First-principles data

formula & space group & system & measured & method & result \\
\hline
Cd8S7Se & Cmmm & Br substituting for S (site 2 of 3), 1 in 14 & - & r²SCAN & unit-cell edge length a 7.809 Å; cell parameter along the b axis 22.12 Å; lattice parameter c 3.901 Å; mean distance between the dopant and its 6 nearest neighbours 2.902 Å; relative change in volume per atom 1.761 % \\
trigonal Mg$_3$S$_2$Se & P$\bar{3}$m1 & tellurium replacing selenium, sublattice concentration 1/4 & - & DFT-LDA & unit-cell edge length a 3.725 Å; lattice parameter c 9.116 Å; mean distance between the dopant and its 6 nearest neighbours 2.764 Å; relative change in volume per atom 2.540 % \\
monoclinic CHf$_2$N$_3$Nb$_2$ & Pm & bismuth replacing niobium (next to 2 C and 4 N), sublattice concentration 1/8 & - & GGA-PBEsol & unit-cell edge length a 5.531 Å; cell parameter along the b axis 3.189 Å; lattice parameter c 5.530 Å; mean distance between the dopant and its 6 nearest neighbours 2.374 Å; relative change in volume per atom 3.300 % \\
O$_3$SnZn & - & (001) slab, film thickness ~12 Å & - & GGA-PBEsol & unit-cell edge length a 3.234 Å; cell parameter along the b axis 12.85 Å; average nearest-neighbour interatomic distance 1.945 Å; thickness excluding van der Waals radii 10.57 Å \\
rhombohedral ordered In$_{0.5}$Al$_{0.5}$Sb & R3m & silicon replacing aluminum, +0.75% biaxial strain in the (0001) plane (cubic {111}), 1 in 7 substituted & - & GGA-PBEsol & unit-cell edge length a 4.518 Å; lattice parameter c 21.86 Å; mean distance between the dopant and its 4 nearest neighbours 2.689 Å; relative change in volume per atom -0.042 % \\
IrAl & R-3m & - & IrAl (Pm-3m): density = 13.709 g/cm³ (X-ray) & GGA-PBE & unit-cell edge length a 4.266 Å; lattice parameter c 5.223 Å; crystallographic density D$_x$ 13.27 g/cc; average nearest-neighbour interatomic distance 2.611 Å; mean interatomic distance between iridium and its 8 nearest neighbouring atoms 2.612 Å \\
Hf2ZrSe6 & - & sheet & - & GGA-PBEsol & unit-cell edge length a 3.725 Å; cell parameter along the b axis 19.31 Å; thickness excluding van der Waals radii 3.155 Å \\
cubic CsF$_3$Tl & Fm$\bar{3}$m & - & a = 9.545 Å (synchrotron powder XRD) & GGA-PBE & unit-cell edge length a 9.750 Å; crystallographic density D$_x$ 5.650 g/cc; average nearest-neighbour interatomic distance 2.505 Å; mean interatomic distance between cesium and its 12 nearest neighbouring atoms 3.455 Å \\
tetragonal Pb$_2$Ru & P4$_2$/mnm & - & - & GGA-PBEsol & unit-cell edge length a 6.743 Å; lattice parameter c 3.371 Å; crystallographic density D$_x$ 11.17 g/cc; average nearest-neighbour interatomic distance 2.659 Å; smallest interatomic separation 2.659 Å \\
SnGeSTe & R3m & - & - & r²SCAN & unit-cell edge length a 4.132 Å; lattice parameter c 21.82 Å \\
rhombohedral GaInSeTe & R3m & - & - & PBE+D3(BJ) & unit-cell edge length a 4.049 Å; lattice parameter c 24.83 Å; crystallographic density D$_x$ 5.528 g/cc; average nearest-neighbour interatomic distance 2.638 Å; mean layer spacing 8.277 Å \\
Pb4SnS2Se3 & C2/m & - & - & r²SCAN & unit-cell edge length a 7.428 Å; cell parameter along the b axis 4.289 Å; lattice parameter c 17.68 Å \\
tetragonal Al$_4$MgS$_8$Zn & I$\bar{4}$m2 & nickel replacing aluminum, sublattice concentration 1/8 & - & GGA-PBEsol & unit-cell edge length a 7.094 Å; lattice parameter c 10.02 Å; mean distance between the dopant and its 6 nearest neighbours 2.338 Å; relative change in volume per atom -1.335 % \\
PTe$_2$TiZr & - & two-dimensional structure & - & GGA-PBEsol & unit-cell edge length a 3.686 Å; thickness excluding van der Waals radii 6.458 Å \\
monoclinic Ga$_4$N$_6$ScY & Cm & zinc replacing gallium (site 2 of 2), 12.5% Zn doping & - & GGA-PBEsol & unit-cell edge length a 5.802 Å; cell parameter along the b axis 10.11 Å; lattice parameter c 5.202 Å; mean distance between the dopant and its 4 nearest neighbours 1.995 Å; relative change in volume per atom 0.334 % \\
trigonal ordered Si$_{0.5}$Sn$_{0.5}$ & P3m1 & - & - & GGA-PBEsol & unit-cell edge length a 4.241 Å; lattice parameter c 10.36 Å \\